Relaxed structures from a DFT study of Au on As's site in As2Se3 (C2/m)

They can include metastable forms and reference structures, such as a clean host or a free molecule. Learned potentials proposed many of the starting structures, and made any amorphous part.

A periodic cell (39 As, 1 Au and 60 Se atoms, charge -2), relaxed in r2SCAN+rVV10:
100
Lattice="-13.6814 0 -0.0324 -6.0329 9.333 -9.487 -6.0329 -9.333 -9.487" pbc="T T T"
Se -13.796 -0.004 -18.648
As -16.14 0.003 -17.682
Se -11.985 -2.281 -16.306
Se -11.989 2.28 -16.302
Se -18.601 -0.004 -16.244
Se -22.402 -0.006 -15.856
Se -15.359 -1.888 -15.784
Se -15.36 1.881 -15.785
Au -11.749 -0.001 -15.463
As -10.858 -3.839 -14.862
As -17.601 -1.861 -14.864
As -17.604 1.858 -14.865
As -10.857 3.834 -14.862
As -14.041 -0.001 -13.813
As -14.076 -3.772 -13.655
As -20.976 -1.865 -13.684
As -20.979 1.853 -13.689
As -14.08 3.76 -13.655
Se -9.451 -5.636 -12.664
Se -16.307 -3.75 -12.716
Se -9.524 -1.837 -12.709
Se -16.343 -0.007 -12.699
Se -9.522 1.831 -12.703
Se -16.309 3.744 -12.713
Se -9.45 5.624 -12.661
Se -19.941 -3.696 -12.297
Se -13.089 -1.873 -12.333
Se -19.96 -0.006 -12.313
Se -13.084 1.865 -12.331
Se -19.946 3.685 -12.3
Se -13.05 -5.628 -12.243
Se -13.056 5.614 -12.242
As -8.713 -3.706 -10.881
As -15.498 -1.856 -10.917
As -8.72 -0.007 -10.889
As -15.501 1.839 -10.922
As -8.713 3.693 -10.875
As -8.629 -7.468 -10.809
As -15.573 -5.632 -10.79
As -15.576 5.615 -10.782
As -8.63 7.452 -10.809
Se -17.879 -5.52 -9.876
Se -11.05 -3.752 -9.853
Se -17.845 -1.842 -9.857
Se -11.051 -0.005 -9.866
Se -17.844 1.826 -9.854
Se -11.051 3.743 -9.853
Se -17.884 5.513 -9.877
Se -10.986 -7.486 -9.824
Se -10.984 7.479 -9.823
Se -14.607 -0.006 -9.266
Se -7.813 -5.535 -9.23
Se -14.659 -3.738 -9.22
Se -7.839 -1.863 -9.214
Se -7.835 1.852 -9.214
Se -14.655 3.73 -9.219
Se -7.81 5.531 -9.228
Se -14.725 -7.467 -9.125
Se -14.723 7.456 -9.123
As -17 -3.736 -8.291
As -16.929 -0.007 -8.259
As -16.998 3.728 -8.286
As -10.133 -5.56 -8.245
As -10.153 -1.847 -8.23
As -10.151 1.846 -8.228
As -10.133 5.557 -8.246
As -17.023 -7.544 -8.016
As -17.031 7.534 -8.022
Se -12.595 -5.61 -6.767
Se -12.632 -1.869 -6.779
Se -5.731 -0.005 -6.788
Se -12.628 1.861 -6.778
Se -12.593 5.606 -6.764
Se -5.768 -3.624 -6.735
Se -5.767 3.618 -6.74
Se -9.37 -3.709 -6.353
Se -9.385 -0.003 -6.385
Se -9.37 3.7 -6.355
Se -16.228 -5.604 -6.317
Se -16.164 -1.862 -6.309
Se -16.168 1.853 -6.316
Se -16.232 5.594 -6.32
As -11.601 -3.732 -5.415
As -4.732 -1.823 -5.388
As -11.612 -0.004 -5.424
As -4.736 1.816 -5.39
As -11.599 3.729 -5.414
As -14.882 -3.736 -4.167
As -14.878 -0.01 -4.177
As -14.88 3.725 -4.164
As -8.024 -1.853 -4.069
As -8.023 1.842 -4.071
Se -10.284 -1.863 -3.197
Se -3.396 -0.004 -3.152
Se -10.283 1.852 -3.199
Se -13.851 -1.886 -2.797
Se -13.853 1.874 -2.795
Se -7.021 -0.005 -2.698
As -9.572 -0.013 -1.23
Se -11.875 -0.006 -0.297

A periodic cell (39 As, 1 Au and 60 Se atoms, charge -1, atomic moments summing to 0.7 μB), relaxed in r2SCAN+rVV10:
100
Lattice="-13.6814 0 -0.0324 -6.0329 9.333 -9.487 -6.0329 -9.333 -9.487" pbc="T T T"
Se -13.824 0 -18.655
As -16.188 0.002 -17.632
Se -18.564 0.001 -16.255
Se -11.789 -1.839 -16.009
Se -21.963 -0.001 -16.041
Se -11.783 1.831 -15.997
Se -15.369 -1.88 -15.82
Se -15.366 1.878 -15.822
As -10.879 -3.755 -14.83
As -17.597 -1.861 -14.845
As -17.593 1.86 -14.844
As -10.872 3.751 -14.824
Au -10.671 -0.002 -14.453
As -21.031 -1.856 -13.69
As -21.027 1.857 -13.686
As -14.112 -3.747 -13.589
As -14.04 -0.003 -13.584
As -14.114 3.741 -13.589
Se -9.633 -1.811 -12.759
Se -16.365 -3.717 -12.727
Se -16.318 -0.002 -12.716
Se -9.624 1.816 -12.747
Se -16.365 3.714 -12.725
Se -9.527 -5.627 -12.627
Se -9.525 5.624 -12.624
Se -20.019 -3.682 -12.304
Se -20.013 -0.002 -12.319
Se -20.012 3.682 -12.306
Se -13.143 -5.622 -12.208
Se -13.135 -1.89 -12.173
Se -13.136 1.883 -12.173
Se -13.141 5.617 -12.21
As -8.709 -7.501 -10.788
As -15.658 -5.63 -10.774
As -8.779 -3.782 -10.758
As -15.594 -1.88 -10.818
As -8.778 -0.003 -10.787
As -15.594 1.871 -10.82
As -8.78 3.771 -10.761
As -15.655 5.623 -10.775
As -8.705 7.494 -10.784
Se -11.049 -7.485 -9.788
Se -17.969 -5.557 -9.823
Se -11.107 -3.766 -9.792
Se -17.945 -1.853 -9.817
Se -11.108 -0.002 -9.81
Se -17.946 1.843 -9.818
Se -11.104 3.763 -9.795
Se -17.968 5.553 -9.827
Se -11.048 7.484 -9.788
Se -14.731 -7.432 -9.2
Se -7.856 -5.543 -9.181
Se -14.744 -3.74 -9.197
Se -7.908 -1.852 -9.169
Se -14.719 -0.002 -9.196
Se -7.908 1.847 -9.171
Se -14.744 3.736 -9.199
Se -7.855 5.543 -9.175
Se -14.732 7.428 -9.201
As -17.113 3.756 -8.251
As -10.213 -5.614 -8.161
As -17.11 -3.759 -8.249
As -10.238 -1.867 -8.167
As -17.055 0 -8.195
As -10.239 1.869 -8.166
As -10.211 5.617 -8.161
As -17.018 -7.566 -8.004
As -17.018 7.563 -8.003
Se -5.845 -3.727 -6.754
Se -5.845 -0.003 -6.766
Se -5.847 3.719 -6.758
Se -12.615 -5.623 -6.743
Se -12.681 -1.875 -6.736
Se -12.681 1.875 -6.738
Se -12.619 5.622 -6.742
Se -16.257 -5.584 -6.305
Se -9.425 -3.72 -6.312
Se -16.291 -1.86 -6.299
Se -9.458 0.001 -6.33
Se -16.291 1.858 -6.301
Se -9.426 3.718 -6.312
Se -16.262 5.581 -6.307
As -11.649 -3.735 -5.357
As -4.856 -1.869 -5.389
As -11.682 0 -5.369
As -4.858 1.864 -5.392
As -11.651 3.736 -5.358
As -14.967 -3.737 -4.151
As -14.97 3.735 -4.152
As -8.108 -1.863 -4.082
As -14.939 -0.001 -4.149
As -8.109 1.859 -4.081
Se -10.365 -1.864 -3.197
Se -10.365 1.86 -3.195
Se -3.473 -0.002 -3.113
Se -13.921 -1.873 -2.787
Se -13.923 1.873 -2.786
Se -7.108 -0.003 -2.72
As -9.606 -0.004 -1.252
Se -11.9 0 -0.238

A periodic cell (39 As, 1 Au and 60 Se atoms, charge +1, atomic moments summing to 0.7 μB), relaxed in r2SCAN+rVV10:
100
Lattice="-13.6814 0 -0.0324 -6.0329 9.333 -9.487 -6.0329 -9.333 -9.487" pbc="T T T"
Se -13.995 0.004 -18.545
As -16.305 0.004 -17.838
Se -18.806 0.011 -16.267
Se -11.645 -1.826 -16.091
Se -11.648 1.827 -16.088
Se -15.493 -1.877 -15.845
Se -21.147 0.005 -15.774
Se -15.515 1.87 -15.846
As -10.776 3.762 -14.851
As -10.766 -3.755 -14.85
As -17.66 2.032 -14.753
As -17.615 -2.056 -14.718
Au -10.56 0.006 -14.562
As -14.145 -3.7 -13.73
As -20.825 -1.824 -13.704
As -14.121 -0.003 -13.694
As -20.823 1.843 -13.691
As -14.161 3.7 -13.725
Se -9.473 -1.777 -12.923
Se -9.471 1.79 -12.908
Se -16.414 -3.736 -12.832
Se -16.416 3.735 -12.814
Se -9.452 -5.661 -12.657
Se -16.368 0 -12.737
Se -9.452 5.659 -12.654
Se -13.182 -5.558 -12.294
Se -13.134 -1.871 -12.334
Se -19.89 0.005 -12.261
Se -13.14 1.868 -12.334
Se -13.178 5.56 -12.295
Se -19.919 -3.838 -12.128
Se -19.918 3.838 -12.125
As -8.744 -7.459 -10.86
As -15.613 -1.864 -10.87
As -8.716 0.004 -10.85
As -15.613 1.869 -10.874
As -8.745 7.457 -10.855
As -15.506 -5.649 -10.812
As -8.686 -3.767 -10.772
As -8.69 3.768 -10.772
As -15.496 5.641 -10.821
Se -11.072 -7.449 -9.936
Se -17.919 -1.92 -9.875
Se -11.071 0 -9.925
Se -17.92 1.922 -9.873
Se -11.069 7.446 -9.934
Se -11.092 -3.724 -9.847
Se -11.089 3.725 -9.847
Se -17.886 -5.753 -9.686
Se -17.879 5.746 -9.689
Se -14.597 -7.419 -9.318
Se -14.742 0.001 -9.284
Se -14.594 7.422 -9.319
Se -7.891 -5.534 -9.179
Se -14.678 -3.73 -9.232
Se -7.87 -1.844 -9.223
Se -7.871 1.841 -9.223
Se -14.672 3.731 -9.239
Se -7.893 5.535 -9.17
As -10.243 -1.859 -8.265
As -17.076 0.007 -8.261
As -10.243 1.86 -8.26
As -16.984 -7.457 -8.161
As -10.252 -5.56 -8.192
As -16.98 -3.723 -8.174
As -16.976 3.731 -8.171
As -10.25 5.564 -8.183
As -16.982 7.459 -8.169
Se -5.784 -3.737 -6.782
Se -12.67 -1.833 -6.825
Se -5.837 0.002 -6.819
Se -12.67 1.829 -6.829
Se -5.777 3.74 -6.781
Se -12.665 -5.533 -6.719
Se -12.658 5.537 -6.699
Se -9.436 -3.71 -6.404
Se -16.267 -1.832 -6.405
Se -9.418 0 -6.355
Se -16.263 1.828 -6.404
Se -9.429 3.705 -6.407
Se -16.17 -5.532 -6.323
Se -16.16 5.531 -6.32
As -11.662 -3.656 -5.415
As -4.831 -1.856 -5.444
As -11.66 -0.003 -5.439
As -4.827 1.859 -5.443
As -11.657 3.649 -5.418
As -8.112 -1.86 -4.194
As -8.112 1.858 -4.195
As -14.817 -3.718 -4.066
As -14.803 -0.001 -4.086
As -14.817 3.721 -4.07
Se -10.322 -1.851 -3.232
Se -3.402 -0.002 -3.175
Se -10.32 1.851 -3.23
Se -7.08 -0.001 -2.835
Se -13.847 -1.832 -2.698
Se -13.851 1.829 -2.697
As -9.507 -0.004 -1.384
Se -11.826 -0.004 -0.28

A periodic cell (19 As, 1 Au and 30 Se atoms), relaxed in r2SCAN+rVV10 with forces of up to 0.12 eV/Å left:
50
Lattice="-0.8078 0 9.4708 6.8407 -9.333 0.0162 6.8407 9.333 0.0162" pbc="T T T"
Se 5.116 -1.807 0.194
Se 11.847 -0.011 0.31
Se 4.982 5.554 0.309
Se 5.074 -5.654 0.377
Se 4.937 1.909 0.453
As 2.648 -1.914 1.187
As 9.444 -3.744 1.35
As 9.518 0.01 1.293
As 2.602 1.976 1.258
As 9.582 3.727 1.364
Se 6.999 -3.623 2.665
Se 7.082 0.043 2.691
Se 7.073 3.847 2.725
Se 7.226 7.645 2.684
Se 6.729 -7.339 2.974
Se 3.295 3.793 3.137
Se 3.473 -3.684 3.225
Se 10.238 -1.889 3.174
Se 10.242 1.905 3.256
Se 3.932 -0.175 3.476
Au 1.464 0.234 3.955
As 8.055 5.727 4.048
As 7.854 -5.497 4.077
As 8.031 -1.816 4.071
As 8.001 1.96 4.076
As 4.766 1.57 5.019
As 4.858 -1.869 5.344
As 11.703 -0.007 5.431
As 4.852 -5.609 5.482
As 4.883 5.571 5.516
Se 2.446 1.701 5.797
Se 9.444 -3.744 6.334
Se 9.442 0.003 6.29
Se 9.438 3.758 6.345
Se 2.656 -1.896 6.394
Se 5.845 0.027 6.597
Se 5.779 -7.509 6.832
Se 5.807 7.508 6.794
Se 5.818 -3.872 6.923
Se 5.714 3.792 6.923
As 3.479 -3.736 8.105
As 10.107 -1.828 8.117
As 3.383 -0.058 8.173
As 10.211 1.886 8.23
As 3.494 3.777 8.207
Se 7.808 -1.779 9.118
Se 1.048 -0.041 9.07
Se 7.831 1.936 9.238
Se 7.883 5.649 9.235
Se 7.764 -5.664 9.265

A periodic cell (19 As, 1 Au and 30 Se atoms, charge +2), relaxed in HSE06 with forces of up to 0.13 eV/Å left:
50
Lattice="-0.8078 0 9.4708 6.8407 -9.333 0.0162 6.8407 9.333 0.0162" pbc="T T T"
Se 5.016 -1.884 0.181
Se 5.017 1.895 0.18
Se 4.951 -5.531 0.258
Se 11.68 0.002 0.301
Se 4.95 5.54 0.258
As 9.406 0.006 1.12
As 9.486 -3.729 1.437
As 2.754 -1.844 1.363
As 2.756 1.852 1.367
As 9.485 3.74 1.438
Se 7.102 -3.829 2.771
Se 7.006 0.005 2.779
Se 7.094 3.837 2.76
Se 7.286 -7.639 3.002
Se 4.698 0.01 3.002
Se 7.281 7.642 3.006
Se 3.498 -3.776 3.18
Se 10.162 -1.836 3.167
Se 10.152 1.841 3.169
Se 3.504 3.78 3.179
As 8.141 -5.636 4.163
As 8.028 -2.047 4.21
As 8.009 2.044 4.194
As 8.134 5.635 4.161
Au 1.568 0.001 4.5
As 4.883 -1.812 5.282
As 4.88 1.819 5.28
As 4.752 -5.618 5.386
As 11.604 0.005 5.412
As 4.748 5.625 5.382
Se 2.546 -1.773 5.991
Se 2.545 1.775 5.99
Se 9.326 -3.673 6.234
Se 9.332 3.679 6.242
Se 9.366 0.005 6.309
Se 5.711 -7.474 6.743
Se 5.788 0.003 6.678
Se 5.707 7.481 6.74
Se 5.644 -3.765 6.769
Se 5.639 3.778 6.769
As 10.048 -1.87 8.1
As 10.048 1.881 8.098
As 3.292 -3.756 8.249
As 3.326 0.002 8.185
As 3.291 3.76 8.254
Se 7.778 -1.939 9.124
Se 7.78 1.945 9.12
Se 1.07 0.002 9.227
Se 7.826 -5.767 9.409
Se 7.827 5.771 9.405

A periodic cell (19 As, 1 Au and 30 Se atoms), relaxed in HSE06 with forces of up to 0.10 eV/Å left:
50
Lattice="-0.8078 0 9.4708 6.8407 -9.333 0.0162 6.8407 9.333 0.0162" pbc="T T T"
Se 5.009 -5.518 0.192
Se 11.921 0.004 0.179
Se 5.014 5.528 0.189
Se 4.901 -1.912 0.254
Se 4.906 1.917 0.252
As 9.445 -3.714 1.277
As 9.441 3.723 1.284
As 9.587 0.003 1.362
As 2.722 -1.741 1.548
As 2.728 1.745 1.551
Se 7.195 -3.728 2.7
Se 7.286 0.002 2.669
Se 7.189 3.732 2.702
Se 3.917 0.002 2.836
Se 7.237 -7.623 3.111
Se 7.233 7.631 3.115
Se 3.493 -3.706 3.186
Se 10.399 -1.856 3.196
Se 10.396 1.864 3.199
Se 3.501 3.712 3.191
As 8.197 -1.87 4.072
As 8.194 1.876 4.073
As 8.15 -5.568 4.173
As 8.145 5.575 4.175
Au 1.498 0.004 4.628
As 4.703 -1.825 5.319
As 4.698 1.831 5.314
As 4.754 -5.579 5.355
As 11.635 0.005 5.396
As 4.753 5.585 5.35
Se 2.392 -1.815 6.135
Se 2.392 1.821 6.138
Se 9.382 -3.68 6.204
Se 9.38 3.687 6.204
Se 9.42 0.004 6.305
Se 5.682 -3.623 6.64
Se 5.682 3.628 6.631
Se 5.728 -7.433 6.741
Se 5.678 0.003 6.662
Se 5.727 7.444 6.74
As 10.181 -1.835 8.133
As 10.175 1.841 8.139
As 3.186 -3.777 8.25
As 3.214 0.002 8.307
As 3.191 3.781 8.252
Se 7.782 -5.469 9.222
Se 7.864 -1.824 9.235
Se 7.863 1.828 9.233
Se 7.778 5.474 9.224
Se 0.978 0.005 9.274

A periodic cell (19 As, 1 Au and 30 Se atoms, charge -1, net moment 1 μB), relaxed in HSE06:
50
Lattice="-0.8078 0 9.4708 6.8407 -9.333 0.0162 6.8407 9.333 0.0162" pbc="T T T"
Se 5.015 -5.528 0.231
Se 11.946 0.005 0.23
Se 5.018 5.539 0.23
Se 4.908 -1.895 0.276
Se 4.908 1.903 0.275
As 9.492 -3.726 1.273
As 9.489 3.735 1.277
As 9.635 0.003 1.363
As 2.7 -1.748 1.531
As 2.703 1.755 1.533
Se 7.167 -3.682 2.707
Se 7.28 0.003 2.697
Se 7.166 3.688 2.709
Se 3.838 0.004 2.862
Se 7.152 -7.506 2.988
Se 7.15 7.514 2.987
Se 3.458 -3.703 3.21
Se 10.418 -1.863 3.221
Se 10.416 1.87 3.223
Se 3.462 3.709 3.211
As 8.063 -5.562 4.11
As 8.203 -1.862 4.081
As 8.202 1.868 4.083
As 8.06 5.571 4.111
Au 1.432 0.005 4.522
As 4.776 -5.577 5.384
As 4.672 -1.843 5.369
As 11.679 0.007 5.411
As 4.669 1.851 5.368
As 4.778 5.583 5.382
Se 2.398 -1.832 6.223
Se 2.399 1.841 6.227
Se 9.413 -3.676 6.251
Se 9.464 0.003 6.316
Se 9.41 3.685 6.252
Se 5.703 -3.631 6.679
Se 5.672 0.004 6.683
Se 5.707 3.638 6.674
Se 5.762 -7.435 6.762
Se 5.761 7.446 6.76
As 3.223 -3.741 8.237
As 10.22 -1.848 8.151
As 10.216 1.855 8.153
As 3.226 3.747 8.235
As 3.2 0.002 8.262
Se 7.812 -5.469 9.205
Se 7.906 -1.82 9.236
Se 7.905 1.825 9.235
Se 7.807 5.475 9.208
Se 0.968 0.003 9.263

A periodic cell (19 As, 1 Au and 30 Se atoms, charge -2), relaxed in HSE06 with forces of up to 0.12 eV/Å left:
50
Lattice="-0.8078 0 9.4708 6.8407 -9.333 0.0162 6.8407 9.333 0.0162" pbc="T T T"
Se 12.037 0.003 0.229
Se 5.087 -5.526 0.257
Se 5.085 5.536 0.255
Se 4.898 -1.863 0.407
Se 4.9 1.872 0.408
As 9.639 -3.767 1.204
As 9.642 3.776 1.209
As 9.752 0.002 1.26
As 2.676 -1.764 1.527
As 2.678 1.774 1.527
Se 6.839 -7.032 2.72
Se 6.84 7.038 2.721
Se 7.173 -3.586 2.805
Se 7.281 0.003 2.752
Se 7.175 3.594 2.806
Se 3.303 0.005 3.127
Se 3.426 3.682 3.25
Se 3.427 -3.677 3.251
Se 10.452 -1.887 3.375
Au 0.336 0.003 3.435
Se 10.45 1.89 3.377
As 8.007 -5.491 4.114
As 8.009 5.499 4.116
As 8.191 -1.813 4.157
As 8.19 1.817 4.156
As 11.618 0.005 5.181
As 4.834 -5.567 5.376
As 4.837 5.574 5.375
As 4.749 -1.834 5.472
As 4.748 1.839 5.472
Se 9.483 -3.734 6.336
Se 9.48 3.739 6.337
Se 2.518 -1.835 6.357
Se 9.48 0.004 6.373
Se 2.518 1.844 6.359
Se 5.798 -7.443 6.648
Se 5.799 7.45 6.649
Se 5.774 -3.644 6.754
Se 5.739 0.003 6.806
Se 5.773 3.65 6.752
As 10.344 -1.862 8.093
As 10.341 1.867 8.093
As 3.296 -3.673 8.171
As 3.294 3.675 8.17
As 3.228 0.003 8.284
Se 7.882 -5.442 9.153
Se 8.017 -1.796 9.231
Se 0.977 -0.001 9.245
Se 8.018 1.801 9.233
Se 7.883 5.447 9.157

A periodic cell (19 As, 1 Au and 30 Se atoms, charge +2), relaxed in DD-RSH-CAM:
50
Lattice="-0.8078 0 9.4708 6.8407 -9.333 0.0162 6.8407 9.333 0.0162" pbc="T T T"
Se 5.021 -1.884 0.186
Se 5.022 1.894 0.185
Se 4.958 -5.538 0.258
Se 11.681 0.002 0.298
Se 4.957 5.548 0.258
As 9.404 0.006 1.133
As 9.48 -3.732 1.437
As 2.745 -1.842 1.364
As 2.748 1.849 1.368
As 9.479 3.742 1.437
Se 7.107 -3.825 2.773
Se 7.011 0.005 2.774
Se 7.099 3.833 2.762
Se 7.274 -7.623 2.976
Se 4.695 0.009 3.003
Se 7.269 7.626 2.979
Se 3.506 -3.772 3.185
Se 10.171 -1.835 3.175
Se 10.162 1.84 3.176
Se 3.512 3.776 3.186
As 8.142 -5.641 4.171
As 8.032 -2.043 4.222
As 8.013 2.039 4.206
As 8.135 5.641 4.169
Au 1.547 0.001 4.495
As 4.884 -1.813 5.277
As 4.881 1.819 5.276
As 4.753 -5.615 5.374
As 11.595 0.005 5.4
As 4.75 5.622 5.371
Se 2.544 -1.783 6.006
Se 2.543 1.786 6.005
Se 9.321 -3.683 6.231
Se 9.327 3.688 6.238
Se 9.355 0.005 6.303
Se 5.705 -7.474 6.743
Se 5.786 0.003 6.686
Se 5.701 7.481 6.741
Se 5.653 -3.769 6.77
Se 5.648 3.782 6.769
As 10.054 -1.874 8.101
As 10.054 1.884 8.098
As 3.303 -3.752 8.242
As 3.333 0.002 8.181
As 3.302 3.756 8.247
Se 7.773 -1.941 9.131
Se 7.774 1.947 9.127
Se 1.062 0.003 9.223
Se 7.826 -5.76 9.405
Se 7.827 5.765 9.4

A periodic cell (19 As, 1 Au and 30 Se atoms, charge +1, net moment 1 μB), relaxed in DD-RSH-CAM with forces of up to 0.11 eV/Å left:
50
Lattice="-0.8078 0 9.4708 6.8407 -9.333 0.0162 6.8407 9.333 0.0162" pbc="T T T"
Se 4.994 -1.865 0.205
Se 4.996 1.876 0.201
Se 4.964 -5.53 0.28
Se 11.709 0.002 0.32
Se 4.964 5.54 0.279
As 9.432 0.006 1.129
As 2.654 -1.84 1.334
As 2.66 1.849 1.337
As 9.508 -3.754 1.44
As 9.507 3.763 1.439
Se 7.09 -3.78 2.788
Se 7.033 0.004 2.802
Se 7.081 3.784 2.774
Se 7.176 -7.523 2.857
Se 7.168 7.524 2.854
Se 4.725 0.011 3.08
Se 3.45 -3.754 3.185
Se 10.206 -1.849 3.185
Se 10.196 1.854 3.184
Se 3.458 3.756 3.183
As 8.058 -5.651 4.118
As 8.047 5.651 4.113
As 8.069 -2.038 4.242
As 8.049 2.031 4.224
Au 1.443 0 4.408
As 4.881 -1.808 5.32
As 4.88 1.813 5.32
As 4.791 -5.61 5.406
As 11.62 0.006 5.397
As 4.79 5.619 5.403
Se 2.576 -1.796 6.042
Se 2.579 1.801 6.044
Se 9.356 -3.692 6.248
Se 9.384 0.006 6.301
Se 9.36 3.697 6.256
Se 5.737 -7.479 6.741
Se 5.812 0.001 6.722
Se 5.736 7.49 6.738
Se 5.687 -3.801 6.834
Se 5.685 3.816 6.836
As 10.078 -1.892 8.117
As 3.312 0.001 8.127
As 10.076 1.902 8.112
As 3.339 -3.716 8.225
As 3.34 3.72 8.224
Se 7.799 -1.926 9.125
Se 7.799 1.931 9.12
Se 1.019 0.002 9.162
Se 7.824 -5.746 9.372
Se 7.823 5.752 9.368

A periodic cell (19 As, 1 Au and 30 Se atoms), relaxed in DD-RSH-CAM:
50
Lattice="-0.8078 0 9.4708 6.8407 -9.333 0.0162 6.8407 9.333 0.0162" pbc="T T T"
Se 5.015 -5.521 0.19
Se 11.926 0.004 0.172
Se 4.917 1.915 0.249
Se 5.019 5.531 0.188
Se 4.912 -1.911 0.252
As 9.445 -3.716 1.287
As 9.441 3.725 1.292
As 9.581 0.003 1.363
As 2.717 -1.744 1.547
As 2.723 1.748 1.55
Se 7.198 -3.722 2.705
Se 7.29 0.002 2.674
Se 7.193 3.726 2.707
Se 3.933 0.002 2.842
Se 7.231 -7.599 3.083
Se 7.226 7.607 3.087
Se 3.501 -3.708 3.194
Se 10.406 -1.859 3.199
Se 10.403 1.866 3.202
Se 3.509 3.714 3.199
As 8.201 -1.868 4.088
As 8.199 1.874 4.089
As 8.151 -5.571 4.184
As 8.146 5.578 4.186
Au 1.48 0.004 4.619
As 4.751 -5.577 5.341
As 4.697 -1.832 5.315
As 4.692 1.838 5.309
As 4.749 5.582 5.336
As 11.625 0.005 5.379
Se 9.374 -3.684 6.205
Se 2.387 -1.832 6.152
Se 2.387 1.838 6.155
Se 9.372 3.691 6.205
Se 9.41 0.004 6.299
Se 5.684 -3.63 6.644
Se 5.684 3.635 6.634
Se 5.723 -7.433 6.736
Se 5.67 0.003 6.665
Se 5.721 7.444 6.735
As 10.186 -1.838 8.132
As 10.18 1.844 8.136
As 3.195 -3.767 8.24
As 3.199 3.77 8.243
As 3.22 0.001 8.299
Se 7.785 -5.481 9.229
Se 7.858 -1.827 9.238
Se 7.857 1.83 9.235
Se 7.781 5.487 9.23
Se 0.974 0.005 9.281

A periodic cell (19 As, 1 Au and 30 Se atoms, charge -1, net moment 1 μB), relaxed in DD-RSH-CAM:
50
Lattice="-0.8078 0 9.4708 6.8407 -9.333 0.0162 6.8407 9.333 0.0162" pbc="T T T"
Se 5.023 -5.533 0.233
Se 11.951 0.005 0.227
Se 5.026 5.544 0.233
Se 4.918 -1.895 0.275
Se 4.918 1.903 0.274
As 9.491 -3.727 1.282
As 9.488 3.736 1.286
As 9.628 0.003 1.366
As 2.695 -1.753 1.529
As 2.698 1.76 1.53
Se 7.169 -3.677 2.713
Se 7.283 0.003 2.701
Se 7.168 3.683 2.714
Se 3.846 0.004 2.871
Se 7.14 -7.482 2.956
Se 7.137 7.491 2.955
Se 3.467 -3.706 3.217
Se 10.427 -1.866 3.224
Se 10.425 1.873 3.226
Se 3.471 3.712 3.219
As 8.063 -5.566 4.117
As 8.21 -1.861 4.097
As 8.209 1.867 4.099
As 8.06 5.575 4.118
Au 1.407 0.005 4.517
As 4.774 -5.576 5.372
As 4.672 -1.849 5.36
As 11.668 0.007 5.397
As 4.668 1.857 5.358
As 4.775 5.581 5.37
Se 9.405 -3.68 6.249
Se 2.397 -1.848 6.234
Se 2.398 1.856 6.238
Se 9.453 0.003 6.311
Se 9.402 3.689 6.25
Se 5.703 -3.636 6.681
Se 5.667 0.004 6.682
Se 5.707 3.643 6.675
Se 5.757 -7.436 6.758
Se 5.756 7.448 6.756
As 3.233 -3.738 8.231
As 10.225 -1.85 8.153
As 10.221 1.857 8.154
As 3.236 3.744 8.229
As 3.208 0.002 8.258
Se 7.814 -5.479 9.212
Se 7.899 -1.821 9.239
Se 7.899 1.826 9.238
Se 7.81 5.485 9.215
Se 0.965 0.003 9.27

A periodic cell (19 As, 1 Au and 30 Se atoms, charge -2), relaxed in DD-RSH-CAM:
50
Lattice="-0.8078 0 9.4708 6.8407 -9.333 0.0162 6.8407 9.333 0.0162" pbc="T T T"
Se 12.037 0.003 0.226
Se 5.092 -5.529 0.252
Se 5.09 5.539 0.251
Se 4.913 -1.861 0.401
Se 4.915 1.87 0.402
As 9.632 -3.768 1.216
As 9.635 3.778 1.221
As 9.739 0.003 1.272
As 2.672 -1.769 1.52
As 2.674 1.778 1.52
Se 6.853 -7.031 2.699
Se 6.854 7.037 2.7
Se 7.182 -3.585 2.802
Se 7.29 0.002 2.758
Se 7.185 3.592 2.803
Se 3.293 0.006 3.14
Se 3.439 -3.682 3.257
Se 3.438 3.687 3.256
Se 10.468 -1.889 3.37
Se 10.467 1.893 3.372
Au 0.343 0.003 3.476
As 8.007 -5.498 4.117
As 8.009 5.505 4.119
As 8.204 -1.816 4.171
As 8.203 1.82 4.17
As 11.612 0.005 5.186
As 4.827 -5.57 5.366
As 4.83 5.577 5.365
As 4.744 -1.835 5.454
As 4.743 1.84 5.454
Se 9.469 -3.737 6.328
Se 9.465 3.741 6.33
Se 2.51 -1.834 6.35
Se 9.464 0.004 6.362
Se 2.509 1.843 6.352
Se 5.79 -7.444 6.659
Se 5.792 7.451 6.66
Se 5.765 -3.645 6.755
Se 5.732 0.003 6.804
Se 5.765 3.651 6.752
As 10.342 -1.867 8.099
As 10.34 1.873 8.099
As 3.303 -3.67 8.165
As 3.301 3.673 8.164
As 3.243 0.003 8.276
Se 7.878 -5.454 9.159
Se 8.005 -1.799 9.238
Se 0.975 -0.001 9.25
Se 8.006 1.804 9.24
Se 7.878 5.459 9.164

A periodic cell (20 As and 30 Se atoms), relaxed in HSE06:
50
Lattice="-0.8078 0 9.4708 6.8407 -9.333 0.0162 6.8407 9.333 0.0162" pbc="T T T"
Se 5.117 1.971 0.128
Se 5.061 -1.804 0.26
Se 4.972 5.622 0.286
Se 4.985 -5.642 0.398
Se 11.757 -0.055 0.37
As 2.771 -1.883 1.125
As 2.754 1.942 1.199
As 9.496 -3.832 1.303
As 9.4 -0.058 1.445
As 9.548 3.675 1.392
Se 7.035 3.807 2.681
Se 7.242 -7.561 2.774
Se 7.052 0.04 2.775
Se 7.151 7.535 2.771
Se 7.156 -3.786 2.901
Se 3.44 -3.756 3.194
Se 10.305 -1.81 3.197
Se 10.172 1.907 3.215
Se 3.536 3.732 3.155
Se 3.583 -0.074 3.393
As 7.904 1.901 4.04
As 8.051 5.616 4.044
As 8.198 -5.665 4.144
As 1.282 -0.023 4.174
As 8.213 -2.019 4.284
As 4.604 1.513 5.05
As 4.812 -2.03 5.367
As 4.829 5.705 5.397
As 4.847 -5.646 5.467
As 11.636 0.058 5.472
Se 9.378 -3.658 6.108
Se 2.582 1.831 6.231
Se 2.614 -1.941 6.336
Se 9.396 0.086 6.329
Se 9.456 3.744 6.394
Se 5.757 -0.113 6.56
Se 5.802 -7.47 6.814
Se 5.831 -3.829 6.789
Se 5.686 3.929 6.805
Se 5.724 7.559 6.781
As 3.401 -0.049 8.047
As 3.598 3.757 8.092
As 3.366 -3.836 8.15
As 10.092 -1.793 8.254
As 10.119 1.84 8.283
Se 1.114 0.023 9.084
Se 7.797 -1.882 9.245
Se 7.835 1.902 9.202
Se 7.92 5.674 9.172
Se 7.784 -5.651 9.322
